DFT results

- Hf2Co2SnSb [P-4m2]: DFT (r2SCAN) cell volume per atom 18.5 A^3/atom
- NHF6 [R3m]: r2SCAN+rVV10 cell volume per atom 10.3 A^3/atom
- Ca2OBr2 [P2_1/c]: DFT (r2SCAN) cell volume per atom 24.7 A^3/atom
- ThRu3C [Pm-3m]: r2SCAN+rVV10 cell volume per atom 14.8 A^3/atom
- NbRhGe [Pnma]: r2SCAN+rVV10 cell volume per atom 15.3 A^3/atom
- yttrium orthoferrite [R3c]: r2SCAN+U cell volume per atom 11.7 A^3/atom; vs expt.: YFeO3 (Pnma): volume 11.19 Å³/atom (diffraction)
- Mo4Al3Ge5 [P3_212]: DFT (r2SCAN) cell volume per atom 14.9 A^3/atom
- mercury telluride [Pa-3]: r2SCAN+rVV10 cell volume per atom 31.3 A^3/atom; vs expt.: HgTe (F-43m): volume 33.85 Å³/atom (diffraction)
- Mn3Fe4Co8Ga [P4/mmm]: DFT (r2SCAN) cell volume per atom 11.5 A^3/atom
- Hf2O [P-3m1]: DFT (PBEsol) cell volume per atom 15.0 A^3/atom
- La2InO2 [I4/mmm]: DFT (r2SCAN) cell volume per atom 23.8 A^3/atom
- CoZn [C222_1]: DFT (r2SCAN) cell volume per atom 12.2 A^3/atom
- Be2SnGeP4 [I-4]: hybrid DFT (HSE06) cell volume per atom 18.5 A^3/atom
- Sc4Te4Se [C2/m]: r2SCAN+rVV10 cell volume per atom 26.1 A^3/atom
- HgCdAs2P2 [C2]: r2SCAN+rVV10 cell volume per atom 23.4 A^3/atom
- gallium(III) selenide [C2/m]: hybrid DFT (HSE06) cell volume per atom 31.2 A^3/atom; vs expt.: Ga2Se3 (Cc): volume 24.56 Å³/atom (diffraction)
- SrNiH3 [Pm-3m]: DFT (r2SCAN) cell volume per atom 9.8 A^3/atom
- K2Mg2(SO4)3 [P213]: hybrid DFT (HSE06) cell volume per atom 13.1 A^3/atom; vs expt.: volume 12.84 Å³/atom (diffraction)
- rubidium hexafluoroplumbate [P-3m1]: r2SCAN0 cell volume per atom 17.2 A^3/atom
- sodium pentazolate [C2/c]: r2SCAN+rVV10 cell volume per atom 14.7 A^3/atom
- gallium [Fm-3m]: r2SCAN+rVV10 cell volume per atom 17.6 A^3/atom; vs expt.: Ga (Cmcm): volume 18.63 Å³/atom (220 K, diffraction)
- ScInSb2B3N3Te6 [P3]: rev-vdW-DF2 cell volume per atom 24.5 A^3/atom
- V3Be7Si2 [R3m]: DFT (r2SCAN) cell volume per atom 9.9 A^3/atom
- Ca3Y2Te3Se2 [R3m]: DFT (r2SCAN) cell volume per atom 28.6 A^3/atom
- Ni17O4(AsO6)2(AsO4)4 [P2/m]: r2SCAN+U cell volume per atom 10.3 A^3/atom
- AgGa2Si2AsP4 [C2]: DFT (r2SCAN) cell volume per atom 20.2 A^3/atom
- Ce2Lu10Pt3Al2Sn7O42 [P-3m1]: DFT (r2SCAN) cell volume per atom 12.1 A^3/atom
- CuGaGeTe4 [I-4]: hybrid DFT (HSE06) cell volume per atom 30.2 A^3/atom
- Ba2SrNi3O9 [R-3c]: r2SCAN+U+rVV10 cell volume per atom 12.2 A^3/atom
- CaSc3V2Mo2C8 [P3m1]: DFT (PBEsol) cell volume per atom 11.0 A^3/atom
- Ge4SiO4TeSe5 [P-4]: DFT (r2SCAN) cell volume per atom 29.2 A^3/atom
- W2MoTc [Fm-3m]: DFT (PBEsol) cell volume per atom 15.2 A^3/atom